DFT results

Y2PtO2 in P-3m1 by r2SCAN => formation energy per atom -2.82 eV atom⁻¹
NaInTe₂O₈ in C2/m, #12 by r2SCAN => cell volume per atom 13.7 Å³/atom
Hg₂SiO₄ in Fddd, #70 by r2SCAN => formation energy per atom -1.51 eV atom⁻¹
Al-doped 4H-SiC (10^18.4 cm⁻³) grown at 1850 °C with an anion share of 1 by HSE06 defect energies in mass action (remark: in holes, at the solubility limit) => log10 doping limit (cm⁻³) 18.75
tetragonal BaSnF₄ by r2SCAN => cell volume per atom 17.4 Å³/atom
Pt2Be in I4/mcm, (211) surface by PBE => WF 5.32 eV
rock-salt CsCl in Fm-3m by r2SCAN+rVV10 => formation energy per atom -2.30 eV atom⁻¹; vs observed: CsCl (Pm-3m): formation enthalpy -442.8 kJ/mol (298 K)
diamond (C) synthesized at 1300 °C with boron doping at a level of 10^19 cm⁻³ by VASP (PBEsol with hybrid band edges) => log₁₀ of the valence-band hole concentration in cm⁻³ 16.64, log₁₀ solid solubility (cm⁻³) 18.87, thermodynamic supersaturation 0.0679 eV
SrMgP₂O₇ in P2₁, #4 by PBEsol, at the excited state's structure => Ce³⁺ 5d level depth below the CBM 0.93 eV
sulvanite-type Cu₃TaS₄, (100) slab by r2SCAN+rVV10 => semi-local DFT ionization potential (IP) 4.77 eV, electron affinity at the semilocal level 2.71 eV
hexagonal Hg₂NBr by HSE06 => theoretical energy gap 2.15 eV
Ti5Nb5Ge6 in Cm by r2SCAN => total magnetic moment per atom 0.00 μB per atom
CsRbO in R3̄m, #166 by rev-vdW-DF2 => cell volume per atom 31.4 Å³/atom
WSe2, doped with 10^18.5 cm⁻³ Sb, grown at 650 °C with anion share 0.3 by VASP (PBEsol with hybrid band edges) => log₁₀ of the valence-band hole concentration in cm⁻³ 16.60, log10 of the compensating charge concentration in cm⁻³ 15.95, thermodynamic supersaturation 0.703 eV
BaGeH in Cmcm, #63 by r2SCAN+rVV10 => theoretical density 4.89 g/cc, signed distance to the hull of all other phases (positive above) 56 meV atom⁻¹, cohesive energy 3.47 eV atom⁻¹, DOS at the Fermi level 0.27 per eV per atom
Th₃Ir₃Sn₂Ge in Amm2, #38 by PBEsol => total magnetic moment per atom 0.00 μB per atom
GaN: GaN with 2 C added and 1 N removed, structure 3bdb6b by our DFT code (PBEsol) => E_rel (start = 0) 0.47 eV
Heusler Ni₂MnIn by r2SCAN => formation energy per atom -0.21 eV atom⁻¹; vs observed: formation enthalpy -98 kJ/mol (give or take 0.021, by direct reaction calorimetry)
RaPd₃ in R3̄m, #166 by r2SCAN => cell volume per atom 21.2 Å³/atom
InP with 2×10¹⁶ cm⁻³ Mg at +0.2% strain by VASP (PBEsol) (remark: the next with an even envelope) => energy splitting to the next level 7.70 meV
ZrBr in R3̄m, #166 by r2SCAN+rVV10 => theoretical density 5.65 g/cc, signed distance to the hull of all other phases (positive above) -55 meV atom⁻¹, DOS at the Fermi level 0.16 per eV per atom
orthorhombic Bi₂Se₃ by HSE06 => theoretical Eg (direct) 1.53 eV; vs observed: Bi2Se3 (tetradymite type, R-3m): band gap 0.28 eV
Li₂SiS₃ in Cmc2₁, #36 by r2SCAN => cell volume per atom 19.6 Å³/atom
Ga₄Te in P3̄m1, #164 by r2SCAN => total magnetic moment per atom 0.00 μB per atom